First-principles data

Ti3AlC2 in P63/mmc, -3% biaxial strain in the (0001) plane
functional: PBEsol
mean atomic volume: 11.9 A^3/atom

CoAgAl2 in P4/mmm, #123, (001) plane strained biaxially by -3.6%
functional: PET-OMat-S (machine-learned potential)
mean atomic volume: 13.9 A^3/atom

Li2SbNbO6 in R-3, #148, -2% [11-20] uniaxial strain
functional: HSE06@PBE
calculated Eg^dir: 5.243 eV

LiLaV2O7 in I-4m2, #119, under uniaxial strain of +3% in the [110] direction, other dimensions fixed
functional: PBEsol
remark: doubtful: the gap is so narrow that the bands may be inverted
electron effective mass: 0.42 m_e

silver (Ag) in Fm-3m, #225
functional: PW91
Fermi velocity averaged over the Fermi surface: 13.93 10⁵ m/s
Hill-averaged shear modulus GH: 26.48 GPa
Hill-averaged Young's modulus: 72.54 GPa
C11: 112.1 GPa
C12: 82.99 GPa
C44: 39.54 GPa
measured: shear modulus 30.3 GPa (293 K, isotropic aggregate), Young's modulus 82.7 GPa (293 K, isotropic aggregate), C11 124 GPa (single crystal, 300 K), C12 93.7 GPa (single crystal, 298 K), C44 46.1 GPa (single crystal)

NbMoO4, isolated sheet, ε_biax = +1.2% in plane
functional: PBEsol
average nearest-neighbour interatomic distance: 2.038 Å
geometric thickness (center to center of the outermost atoms): 2.357 Å
shortest Nb–neighbor distance in the first coordination shell: 2.053 Å
longest Nb bond length in the first coordination shell: 2.081 Å

In2GaAlS6 in R3, #146, R3 site ordering, fraction of unlike pairs = 88%
functional: PBE+D2
remark: doubtful: it includes the strain energy of another functional's geometry
total energy minus that of the R3 configuration in which 25% of pairs are unlike: 18.99 meV atom⁻¹

Nb5O12 in C2, #5, (100) plane strained biaxially by +0.8%
functional: MACE-MPA-0 (machine-learned potential)
remark: doubtful: it relaxed to a cell whose proportions differ from the given one's by over 8%
mean atomic volume: 17.1 A^3/atom

Ba2ZrTiO6 in P4mm, #99, (001) plane strained biaxially by -1%
functional: PBE
strain-induced change in total energy: 2.852 meV atom⁻¹
average in-plane stress (tensile positive): -3.049 GPa

InBSb2 in P3m1
functional: MACE-MPA-0 (machine-learned potential)
remark: without LO-TO splitting
highest Γ-point phonon frequency: 496 cm-1

InAlN2 in P3m1, #156
functional: PBEsol+D3(BJ)
mean atomic volume: 12.8 A^3/atom

alpha-lanthanum metaborate, (001) plane strained biaxially by -1.2%
functional: PBEsol
mean atomic volume: 10.3 A^3/atom
measured: unstrained LaB3O6 (C2/c): volume 10.53 Å³/atom (diffraction)